r2SCAN+rVV10 predicts that TiSeS (R3m) has a density ρ of 4.24 g/cm^3, an E_compound − E_competing phases of 20 meV atom⁻¹ and a crystal binding energy relative to isolated atoms of 4.96 eV atom⁻¹.
r2SCAN meta-GGA predicts that Ba2ScSbO6 (Fm-3m) has a percentage of the positive CTE contribution offset by negative-Grüneisen modes at 300 K (r2SCAN) of 0.00 % and a mean linear thermal expansion coefficient at 300 K within the full quasi-harmonic approximation (r2SCAN) of 9.1 ppm/K.
r2SCAN+rVV10 gives GaNbO4 (gallium niobate) (C2/m) an average volume per atom of 12.4 A^3/atom. As measured, GaNbO4 (C2) has a volume of 12.59 Å³/atom (diffraction).
r2SCAN meta-GGA gives kagome Fe3Sn2 a net magnetic moment μ of 1.47 Bohr magnetons per atom. In the lab, Fe3Sn2 (R-3m) shows a net moment of 1.26 μB/atom (roughly, at 5 K, by magnetometry, on a single crystal).
HSE06 hybrid DFT gives Sr3CaHf4O12 (Pm) a theoretical electronic band gap of 5.91 eV.
r2SCAN meta-GGA gives LiLuMo2O8(1 1 0) (I-4) a specific surface energy of 0.77 J m-2.
r2SCAN meta-GGA gives TiW3 (Fm-3m) a G-modulus of 89 GPa and a Young's modulus of elasticity of 239 GPa.
r2SCAN meta-GGA predicts that TlLa2VMo2O12 (P-1) has a bulk modulus K of 59 GPa.
r2SCAN meta-GGA gives Li3MgHf12N16 (Immm) a lowest plasma energy ħω_p over all polarisations of 4.36 eV, an intermediate-to-maximum principal plasma frequency ratio of 0.93, a total solar absorptance of a smooth, flat surface of 43 %, a visible light transmittance of a film 10 nm thick of 88 %, a −ε1/ε2 at 633 nm of 0.10 and a reflectance at 633 nm of 50 %.
r2SCAN meta-GGA gives Hf4CN3 (P-3m1) a bulk modulus K of 260 GPa.
r2SCAN meta-GGA gives WC-type NbN (P-6m2) a formation energy from the elements of -1.34 eV atom⁻¹. Experiment gives NbN (phase not stated) a formation enthalpy of -237.7 kJ/mol (298 K).
HSE06 hybrid DFT predicts that Ga2GeSe (P-3m1) has a formation energy from the elements of -0.22 eV atom⁻¹.
r2SCAN, harmonic gives KCuS2 (Cmcm) (element: Cu) a lowest zone-center optical phonon frequency from r2SCAN (imaginary modes shown as negative) of 22 1/cm, an ω_max(Γ) (r2SCAN, no LO-TO splitting) of 403 1/cm, a softest cell-doubling zone-boundary phonon in r2SCAN (imaginary frequencies given as negative) of 19 1/cm, a r2SCAN imaginary soft-mode frequency (most negative value, 0 if none) of 0 1/cm, a maximum phonon wavenumber at the r2SCAN level of 411 1/cm and a mean phonon wavenumber at the r²SCAN level of 187 1/cm.
r2SCAN meta-GGA gives Li2LuYFe2H12 (P3m1) a lattice thermal conductivity along the a axis at 300 K from the Boltzmann transport equation with r2SCAN of 7.22 W/(m K), a BTE-calculated b-direction phonon thermal conductivity κph at 300 K in r2SCAN of 7.22 W/(m K), a lattice thermal conductivity along the c axis at 300 K (BTE, r2SCAN) of 5.43 W/(m K), a Λ50 at 300 K (phonon BTE, r2SCAN) of 44.7 nm, a κL (avg., isotopically pure, 300 K, r2SCAN-BTE) of 6.64 W/(m K) and a four-phonon scattering rate of heat-carrying phonons normalized to their total rate at 300 K (Boltzmann equation, r2SCAN functional) of 6.0 %.
at 0 K, r2SCAN+rVV10 predicts that KNaV2Mo2O12 (P1) has a maximum rij^S of 52.42 pm/V, a highest clamped EO figure of merit n³r of 603.0 pm/V and a maximum clamped electro-optic figure of merit n³r/ε (ε along the field) of 22.25 pm/V.
r2SCAN meta-GGA predicts that TiSi2-type titanium digermanide has a density ρ of 6.76 g/cm^3, an E_compound − E_competing phases of 48 meV atom⁻¹, a crystal binding energy relative to isolated atoms of 4.54 eV atom⁻¹ and a Fermi-level density of states of 0.33 per eV per atom. As measured, TiGe2 (Fddd) has a density of 6.69 g/cm³ (TiSi2 type, X-ray).
HSE06 hybrid DFT predicts that Mg7CdO8 (R-3m) has an average volume per atom of 9.7 A^3/atom.
r2SCANh predicts that Zn3ZrTi2N6 (Cmc21) (remark: without LO-TO splitting) has a highest optical phonon frequency at Γ of 761 1/cm.
r2SCAN's bands fitted to HSE06's (with spin-orbit coupling) predicts that CsGaP2 (Cmme) has an electronic band gap used (HSE06 hybrid functional, spin-orbit effects included) of 1.00 eV.
Meep, on r2SCAN+U predicts that IrV3O8 (Pmmm) has an extinction ratio of the wire grid at 365 nm of 15.2 dB and a transmittance of the wire-grid polariser at a wavelength of 365 nm of 73 %.
r2SCAN meta-GGA gives RuAl6Ge2 (P-62m) an average volume per atom of 16.4 A^3/atom.
HSE06 hybrid DFT predicts that SiO(SeO3) (P21) has a theoretical lowest direct bandgap of 5.90 eV.
r2SCAN meta-GGA gives ThCr2Si2-type LaCo2Si2 (I4/mmm) a maximum local moment m_max of 0.77 Bohr magnetons, a magnetic polarization J of 0.00 T, a Fermi-level spin polarization magnitude of 0.00 % and an energy by which FM order is favored over the best competing order of -12 meV per magnetic atom.
r2SCAN meta-GGA predicts that Li2Cd3Cl8 (C2/m) has a LTC in the direction of easiest heat flow at 300 K from the phonon Boltzmann equation at the r2SCAN level of 1.78 W/(m K).
HSE06 hybrid DFT predicts that c-hafnium(IV) nitride has a theoretical electronic band gap of 1.95 eV. In experiments on it, the band gap is 1.8 eV (cubic (c-Hf3N4)).
vdW-DF-cx predicts that 3R-molybdenum disulfide has a theoretical electronic band gap of 0.84 eV.
r2SCAN+U gives TlCuO (Cccm) a density ρ of 7.97 g/cm^3 and an E_compound − E_competing phases of 12 meV atom⁻¹.
r2SCAN meta-GGA gives Ta3SiO6(10-14) (R-3m) a specific surface energy of 1.44 J m-2.
r2SCAN meta-GGA predicts that La4PtCSe2 (R-3m) has a formation energy from the elements of -1.47 eV atom⁻¹.
r2SCAN meta-GGA predicts that Li2GeS3 (lithium metathiogermanate) (Cmc21) has an electron density-of-states effective mass of 1.99 m_0, a hole density-of-states effective mass of 2.26 m_0, a smallest vertical gap to the next band up among states near the conduction band edge of 0.19 eV, an electron effective mass in the lightest direction of 0.68 m_0, an electron effective mass in the heaviest direction of 1.10 m_0 and a splitting between the spin-up and spin-down conduction band minima of 0.00 eV.
r2SCAN meta-GGA predicts that LiTbMgWN4 (Pc) (remark: without LO-TO splitting) has a highest optical phonon frequency at Γ of 907 1/cm.
r2SCAN+rVV10 gives InS (indium monosulfide) (I4/mmm) a formation energy from the elements of -0.69 eV atom⁻¹. When InS (Pnnm) is measured, the formation enthalpy is -138.1 kJ/mol (298.15 K).